First-principles data

Within PBEsol+DMFT, Fe<sub>2</sub>La<sub>3</sub>O<sub>7</sub> [No. 139] is found to have a largest lasting moment of a d shell in the paramagnet of 4.665 μB and a largest instantaneous moment of a d shell of 4.697 μB.
Al<sub>2</sub>As<sub>3</sub>B<sub>4</sub>N<sub>3</sub> [No. 38] was studied in HSE06+D3(BJ), where its calculated smallest direct gap equals 1.450 eV.
S<sub>4</sub>Sn<sub>2</sub>Te<sub>2</sub>Zr [No. 164] was studied in DFT-r2SCAN, where its calculated band gap equals 0.0 eV.
C20H14S2 [P21/c] (at 3 GPa) was studied in rVV10, where its volume equals 9 Å³/atom. In the lab, C20H14S2 (P21/c) at ambient pressure shows a volume of 10.11 Å³/atom (93 K, diffraction).
KMn2Br7 [Cmmm] was studied in DFT-PBEsol (remark: not the ground state), where its bulk modulus equals 12 GPa.
sulfuryl dichloride (SO<sub>2</sub>Cl<sub>2</sub>) [No. 43] (at 2 GPa) was studied in r2SCAN+D3(BJ) (remark: doubtful: it relaxed to a cell whose proportions differ from the given one's by over 8%), where its volume equals 18 Å³/atom.
Ce<sub>2</sub>Fe<sub>3</sub>Ge<sub>9</sub>La [No. 42] was studied in DFT-r2SCAN, where its longest distance from Ge to its first shell of neighbours equals 2.334 Å.
Within DFT-PBEsol, Sc<sub>7</sub>Te<sub>2</sub>V<sub>2</sub> [No. 44] is found to have a density of 4.629 g/cm³, a mean distance to the nearest neighbour of 2.784 Å, a lattice constant a of 3.720 Å, a lattice constant b of 14.64 Å, a lattice constant c of 8.849 Å and a mean distance from the V site to its 7 nearest neighbours of 2.776 Å.
B<sub>2</sub>Bi<sub>5</sub>Ga<sub>2</sub>In [No. 160] was studied in DFT-r2SCAN, where its formation energy equals 0.4 eV/atom.
Within DFT (LDA), GeIrNi<sub>3</sub>Si [No. 187] is found to have a volume of 12 Å³/atom.
Ni<sub>3</sub>Pb<sub>4</sub>PdPt<sub>4</sub> [No. 107] (-3% biaxial strain in the (100) plane) was studied in DFT-PBEsol, where its volume equals 17 Å³/atom.
Within DFT (LDA), AuSnSb [F-43m] is found to have a volume of 25 Å³/atom.